Crystal & Space group & Case & Functional & Result & lab value \\
\hline
W2TiSiC4 & P3m1, trigonal & (11-20) face, 8.0 Å thick & hybrid DFT (HSE06) & calculated minimum direct band gap 0.370 eV & - \\
Na5Cl4Br & C2/m, monoclinic & (0 1 0) face, 8.0 Å thick & hybrid DFT (HSE06) & calculated minimum direct band gap 5.284 eV & - \\
ScAgSe2 & P2_12_12_1, orthorhombic & (1 0 0) face, 9.9 Å thick & DFT-PBEsol & calculated minimum direct band gap 0.793 eV & - \\
CdSnO3 & Pnma & - & r²SCAN+D3(BJ)-ATM & calculated minimum direct band gap 1.667 eV & band gap = 3.0 eV (powder) \\
Tl2SeBr6 & I4/m, tetragonal & - & DFT-PBEsol & calculated minimum direct band gap 1.898 eV & - \\
Rb2TeAt6 & I4/m, tetragonal & - & HSEsol & calculated minimum direct band gap 1.852 eV & - \\
BiNbO4 (bismuth orthoniobate) & Cmc2_1, orthorhombic & (1 1 0) face, 7.6 Å thick & DFT (LDA) & calculated minimum direct band gap 2.586 eV & bulk BiNbO4 (P-1): band gap = 3.36 eV (powder, diffuse reflectance) \\
HgZnSeTe & Pmn2_1, orthorhombic & (1 1 0) face, 7.7 Å thick & N12-SX & calculated minimum direct band gap 2.114 eV & - \\
InAlPSb & P3m1, trigonal & (11-20) face, 8.5 Å thick & DFT-PBEsol & calculated minimum direct band gap 1.223 eV & - \\
KRhSe2 & P-3m1 & (10-10) surface, 6.6 Å film & hybrid DFT (HSE06) & calculated minimum direct band gap 1.234 eV & - \\
Y2CI2 & P-3m1, trigonal & nanosheet, 2-layer slab & HSE12s+SOC & calculated minimum direct band gap 1.559 eV; harmonic mean of the directional hole effective masses 0.286 m_e & - \\
InAlO3 & R3c, rhombohedral & (11-20) face, 10.3 Å thick & hybrid DFT (HSE06) & calculated minimum direct band gap 3.475 eV & - \\
MgZn2Se2Te & Cm, monoclinic & - & hybrid DFT (HSE06) & calculated minimum direct band gap 2.411 eV & - \\
PbTi2O5 & Pmmn, orthorhombic & (1 0 0) face, 7.4 Å thick & hybrid DFT (HSE06) & calculated minimum direct band gap 4.390 eV & - \\
MgCdHg2Te4 & R3m, rhombohedral & (11-20) face, 4.6 Å thick & WC & calculated minimum direct band gap 2.072 eV & - \\
Rb4SSe & R-3m, rhombohedral & (11-20) face, 8.3 Å thick & DFT (r2SCAN) & calculated minimum direct band gap 1.957 eV & - \\